Computed values

In4Te3 (Pnnm) was studied in vdW-DF3-opt2, where its volume equals 32.3 Å³/atom. When it is measured, the volume is 31.62 Å³/atom (diffraction).
Ba6Al4(B6O13)(B6O14)(BO3)2 (#2) was studied in vdW-DF-cx, where its volume equals 12.5 Å³/atom. In experiments on it, the volume is 12.44 Å³/atom (290 K, diffraction).
Ba3ZnSb2O9 (P63/mmc) was studied in revPBE, where its volume equals 15.3 Å³/atom. When it is measured, the volume is 14.29 Å³/atom (diffraction).
Within PBEsol, RbClO3 (#160) is found to have a volume of 17.6 Å³/atom. Experiment gives it a volume of 17.51 Å³/atom (diffraction).
Within AM05, ZnCo2O4 (#227) is found to have a volume of 9.3 Å³/atom.
Heusler Co2TiSn (Fm-3m) was studied in LDA, where its volume equals 13.1 Å³/atom. In the lab, it shows a volume of 13.96 Å³/atom (diffraction).
SrMgSnSe4 (#43) was studied in HSEsol, where its volume equals 28.1 Å³/atom. Experiment gives it a volume of 28.47 Å³/atom (293 K, diffraction).
olivine-type Cd2GeO4 (Pnma) was studied in PBE, where its volume equals 14.3 Å³/atom. When it is measured, the volume is 13.54 Å³/atom (diffraction).
Cs2CrO4 (Pnma) was studied in optB88-vdW, where its volume equals 21.0 Å³/atom. As measured, Cs2CrO4 (Pnma) has a volume of 20.71 Å³/atom (diffraction).
Within B3LYP, red bronze KMo3O9 is found to have a volume of 14.8 Å³/atom. In experiments on it, the volume is 13.59 Å³/atom (diffraction).
covellite CuS was studied in vdW-DF-cx, where its volume equals 16.6 Å³/atom. Experimentally, CuS (P63/mmc) has a volume of 16.97 Å³/atom (diffraction).
KInS2 (#15) was studied in rVV10, where its volume equals 28.4 Å³/atom. In experiments on it, the volume is 27.91 Å³/atom (diffraction).